Simulation summary

cubic Rb2GeF6 by DFT-HSE06 => average volume per atom 18.1 Å³/atom; vs measured: Rb2GeF6 (P63mc): volume 16.35 Å³/atom (diffraction)
In5P3S3 (space group Pmm2) by r2SCAN+rVV10 => average volume per atom 26.2 Å³/atom
CaAg2S2 (space group P4_12_12) by r2SCAN+rVV10 => average volume per atom 20.3 Å³/atom
Fe2TiIn (space group Fm-3m) by revTPSS => average volume per atom 13.4 Å³/atom
La2YSb2 (space group P4/mbm) by DFT-PBEsol => average volume per atom 30.3 Å³/atom
PdIn2 (space group Fm-3m) by DFT-r2SCAN => average volume per atom 21.8 Å³/atom
MgTa2O6 (space group Pnma) by DFT-HSE06 => average volume per atom 11.8 Å³/atom; vs measured: MgTa2O6 (P42/mnm): volume 11.38 Å³/atom (diffraction)
SrCoGe3 (space group I4mm) by DFT-r2SCAN => average volume per atom 18.8 Å³/atom